AsB2Ga2N3 (#156) (6 GPa) was studied in r2SCAN+rVV10, where its volumetric change equals -11.35 %.

Within AM05, AgLi2IrH6 (silver lithium iridium hydride) (#164) is found to have a calculated energy gap of 1.81 eV.

Within r²SCAN, FeZn6 (Fm-3m) (no spin) is found to have a V/N of 14.1 Å3/atom.

SrNiO2 (strontium nickel oxide) (#63) was studied in PBEsol+DMFT, where its largest paramagnetic-state d-shell local moment at long times equals 1.883 Bohr magnetons and its largest instantaneous d-shell moment m_inst equals 1.919 Bohr magnetons.

Within r²SCAN, Ti4TaC5 (titanium tantalum carbide) (#87) is found to have a V/N of 10.3 Å3/atom.

Within HSE06, MgSTe4Zn4 (#119) (uniaxially strained by +4.5% along [110], zero transverse strain) is found to have a mean nearest-neighbour distance of 2.639 Å, a shortest Zn–X distance (X in the first shell) of 2.495 Å and a first-shell Zn bond distance (max.) of 2.689 Å.

Within LDA, HfSn2ZrS8 (C2/m) (remark: doubtful: the gap is so narrow that the bands may be crossed or inverted) is found to have a calculated min. direct gap of 0.168 eV.

CaFePdGe2 (calcium iron palladium germanide) (#119) was studied in PBEsol (remark: not the ground state), where its net spin moment equals 0.31 μB/atom.

Within GW (G0W0@PBEsol), silver pyrosilicate (#13) (remark: doubtful: the cell may not be fully relaxed) is found to have a calculated energy gap of 1.06 eV.

Within MACE-MPA-0 (machine-learned potential), YCo2B2 (Fddd) is found to have a softest optical mode frequency at q = 0 (negative if unstable) of 107.2 cm-1.

intermetallic PuSn (#225) was studied in LDA (VWN) (remark: not the ground state), where its DOS within ~0.2 eV of E_F equals 5.553 states/eV per atom, its average band velocity magnitude at E_F equals 1.021 10⁵ m/s, its spin polarization near the Fermi level equals 72.90 % and its max. atomic spin moment m_s equals 4.901 Bohr magnetons.

TiV3C3 (titanium vanadium carbide) (#160) ((0001) plane strained biaxially by -3%) was studied in CHGNet 0.3.0 (machine-learned potential), where its V/N equals 10.0 Å3/atom.

Within r²SCAN, KLuO2 (potassium lutetium oxide) (#194) is found to have an effective mass of electrons of 0.42 m0.

Experiment gives MnGe (P213) a band gap of 0 eV (a metal, no gap). manganese monogermanide (#191) (AFM stacking of FM (0001) layers) was studied in AM05, where its calculated energy gap equals 0.00 eV.

intermetallic Ti6IrPt (#200) was studied in PBEsol, where its heat of formation equals -0.63 eV/atom.

Within PBEsol, intermetallic CoAg6Al (#123) is found to have a V/N of 15.7 Å3/atom.